Calculations on Rh2P in Fm-3m with GGA-PBEsol yield a density ρ of 9.542 g/cm3, an average nearest-neighbor distance of 2.374 Å, a unit cell dimension a of 5.483 Å and an average nearest-neighbor distance at the 4-coordinate Rh site of 2.374 Å. When it is measured, the density is 9.367 g/cm³ (x-ray) and a = 5.516 Å.

Calculations on AlP₃N₄ in P4̄3m with GGA-PBEsol yield a ΔEf of 0.47 eV/atom.

With r2SCAN meta-GGA, we obtain for AlB2-type NbB2 in P6/mmm (-1% uniaxial strain along [0001]) a basal-plane ρe-ph at 300 K of 9.519 uOhm cm, a 300 K lattice-scattering resistivity along c of 8.912 uOhm cm, a total EPC strength λ of 0.760 and an electronic MFP λe (T = 300 K) of 7.197 nm. As measured, unstrained NbB2 (AlB2 type, P6/mmm) has a resistivity of 32 μΩ cm (298 K). As measured, unstrained NbB2 (P6/mmm) has an electron–phonon coupling constant of 0.36 (polycrystal, by McMillan's formula, McMillan formula from calorimetric Tc and Debye temperature). As measured, unstrained NbB2 (hexagonal, P6/mmm) has a resistivity of 32 μΩ cm.

Calculations on rock-salt barium sulfide ((001) in-plane biaxial strain of -2%) with GW (G0W0@PBE) yield a calculated band gap of 3.39 eV. Experiment gives unstrained BaS (rock salt, Fm-3m) a band gap of 3.8 eV.